Simulation summary

HSE06+D3 gives As2SSe2 (space group R-3m, no. 166) an electron band mass of 0.15 m₀. LDA predicts that a sheet of ZrSe3 (+1.2% biaxial strain in its plane) has a VBM depth below vacuum of 5.45 eV. r2SCAN gives hexagonal WC (space group P-6m2, no. 187) (uniaxial strain ∥ [11-20]: -3%) a cell volume per atom of 10.2 Å^3/atom. When unstrained WC (P-6m2) is measured, the volume is 10.38 Å³/atom (300 K, diffraction). r²SCANh gives TlInAl2Po4 (space group P4/mcc, no. 124) a computed energy gap of 0.50 eV. HSE06 predicts that Ag5Au2 (space group I4/mmm, no. 139) ((100) in-plane biaxial strain of -2%) has a cell volume per atom of 17.2 Å^3/atom. r2SCAN gives Mg4SnS2Se3 (space group R-3m) an enthalpy of formation of -1.28 eV atom⁻¹. MACE-MPA-0 (machine-learned potential) gives La2Ni4ZnGa3 (space group P-4m2, no. 115) an elastic stiffness constant C11 of 120.4 GPa, an elastic stiffness constant C12 of 36.94 GPa, an elastic stiffness constant C13 of 69.15 GPa, an elastic stiffness constant C33 of 97.24 GPa and an elastic stiffness constant C44 of -13.44 GPa. SevenNet-l3i5 (machine-learned potential) gives Ru2NiCu2Al5 (space group Cm, no. 8) a GH of 47.85 GPa, a Hill Young's modulus EH of 128.2 GPa, a Poisson's ratio (Voigt–Reuss–Hill average) of 0.340, an isotropic aggregate VP of 5.729 km s⁻¹, an aggregate shear-wave velocity VS of 2.821 km s⁻¹ and an elastic Debye temperature θD of 387.2 K. PET-OMat-S (machine-learned potential) predicts that Hf2TiSiC4 (space group P3m1, no. 156) (P3m1 chemical order, 30% hetero-pairs) has a bulk modulus B0 of 160 GPa. r2SCAN predicts that SrIn2SnO6 (space group R-3, no. 148) has an enthalpy of formation of -2.13 eV atom⁻¹. PBEsol predicts that Zr2Ta3NbN2 (space group P4mm, no. 99) ((001) in-plane biaxial strain of -0.8%) has a cell volume per atom of 14.9 Å^3/atom. PBEsol predicts that Be2Zn2STe3 (space group R3m, no. 160) (+1.12% shear deformation between [11-20] and [0001]) has an energy relative to the unstrained structure of 0.256 meV per atom and a τ of 0.322 GPa. MACE-MPA-0 (machine-learned potential) predicts that LaAsO4 (space group I41/amd, no. 141) has an elastic stiffness constant C44 of 39.57 GPa, a Poisson's ratio (Voigt–Reuss–Hill average) of 0.354, an isotropic aggregate VP of 5.619 km s⁻¹, an aggregate shear-wave velocity VS of 2.671 km s⁻¹ and an elastic Debye temperature θD of 359.5 K. r2SCAN gives La2AlSi (space group Amm2) a mean density of states in a window of roughly ±0.2 eV centred on EF of 0.712 states/eV per atom. r2SCAN predicts that SrZrSbPO8 (space group Cm, no. 8) has an electron band mass of 0.86 m₀. PBEsol predicts that InGaMgO4 (space group R3m) (-0.8% biaxial strain in the (0001) plane) has a cell volume per atom of 11.6 Å^3/atom. optB88-vdW predicts that V2RhPd (space group P4/mmm, no. 123) has a mean density of states in a window of roughly ±0.2 eV centred on EF of 1.018 states/eV per atom and an average Fermi velocity of 3.588 10⁵ m/s. MACE-MPA-0 (machine-learned potential) predicts that TiVFeCo (space group F-43m, no. 216) has a cell volume per atom of 12.5 Å^3/atom. r2SCAN gives cadmoselite (CdSe) (+6.75% shear deformation between [11-20] and [0001]) a computed energy gap of 0.99 eV. As measured, unstrained CdSe (P63mc) has a band gap of 1.7 eV (300 K). PET-MAD-S 1.6 (machine-learned potential) predicts that Fr2NiH4 (space group I4/mmm) (remark: without LO-TO splitting) has a maximum zone-center phonon frequency (no LO-TO splitting) of 1876 1/cm. rVV10 gives C24H15PF6O8S8 (space group P-1, no. 2) an enthalpy of formation of -0.52 eV atom⁻¹. HSE06 predicts that α-Si3N4 (+5.4% shear deformation between [0001] and [11-20]) has a mean NN distance of 1.723 Å, a minimum first-shell coordination distance d_min of Si of 1.704 Å and a d_max from Si to its first coordination shell of 1.759 Å. rigid-ion Morse (force field) gives tetragonal SrSnO3 a cell volume per atom of 13.4 Å^3/atom. In the lab, SrSnO3 (Pnma) shows a volume of 13.13 Å³/atom (diffraction). r2SCAN gives Fe4Co3PdB4 (space group Amm2, no. 38) (+1.8% shear deformation between [100] and [010]) a mean density of states in a window of roughly ±0.4 eV centred on EF of 0.567 states/eV per atom, a degree of spin polarisation around EF of -52.04 % and a largest local magnetic moment (spin contribution) of 2.464 Bohr magnetons.